Calculated properties

compound; symmetry; case; functional; remark; result; observed
SnGe5Si10; P1, no. 1; -; PET-OMat-S (machine-learned potential); -; volume per atom 22 Å^3/atom; -
YSc2N3; I4/mmm; +1.6% biaxial strain in the (001) plane; PBEsol; -; lowest q = 0 optical phonon frequency ν_opt (minus sign if imaginary) 121.7 cm⁻¹; -
MgHgZn3S5; R3m, no. 160; -; PBE+D3; doubtful: the cell isn't fully relaxed; volume per atom 21 Å^3/atom; -
MgCeLuGe2; Cmmm, no. 65; -; PBEsol; -; "cell parameter a 10.04 Å; lattice constant b 10.29 Å; length of lattice vector c 4.212 Å; D_calc 7.400 g/cm3; mean distance to the closest neighbouring atom 2.750 Å"; -
PtSbS3; C2/m; -; vdW-DF2; -; volume per atom 24 Å^3/atom; -
AlB5N6; Amm2, no. 38; under 1.5 GPa pressure; GFN1-xTB (tight binding); -; volume per atom 10 Å^3/atom; -
SnMoSSe3; P3m1, no. 156; -; revPBE; -; near-Fermi-level density of states (DOS, window half-width ≈ 0.2 eV) 0.177 states/eV per atom; -
In6GaSb7; R3m; -; PBEsol; -; "D_calc 5.655 g/cm3; mean distance to the closest neighbouring atom 2.784 Å; cell parameter a 4.572 Å; length of lattice vector c 78.39 Å; ⟨dNN⟩ (Sb site, 4-fold coordination) 2.800 Å"; -
LaBa2NbO6; Amm2, no. 38; -; PBE; -; heat of formation -2.9 eV/atom; -
GaAsP2Se6; R3; -; rVV10; -; conduction-band effective mass 0.24 m_0; -
AlB2P3; P3m1, no. 156; -0.5% strain applied along the [0001] axis; PBE; -; "cell parameter a 3.417 Å; length of lattice vector c 8.602 Å; D_calc 2.702 g/cm3; mean distance to the closest neighbouring atom 2.029 Å; shortest Al nearest-neighbour distance 2.239 Å; maximum distance from Al to its first-shell neighbors 2.375 Å"; -
SnZrS2Se2; P3m1, no. 156; -; PBE+D3(BJ); -; "D_calc 5.027 g/cm3; mean distance to the closest neighbouring atom 2.618 Å; cell parameter a 3.718 Å; length of lattice vector c 11.92 Å; ⟨dNN⟩ (Zr site, 6-fold coordination) 2.628 Å"; -
Li8TiGeO8; Amm2; -; PBE; -; conduction-band effective mass 0.97 m_0; -
CsK3Cl4; Pm-3m; -1.6% biaxial strain in the (001) plane; PBE; -; "strain-induced change in total energy 2.621 meV/atom; ⟨σ∥⟩ (tension positive) -0.666 GPa"; -
InSe; Pnnm; on the lattice of InS; PBEsol; without LO-TO splitting; maximum zone-center phonon frequency (no LO-TO splitting) 247 cm⁻¹; unstrained InSe (gamma (layered), R3m): highest zone-centre phonon 227 cm⁻¹ (Raman)
Sc3Al2N5; R-3m, no. 166; biaxially strained by -1.5% in the (0001) plane; PBEsol; -; volume per atom 10 Å^3/atom; -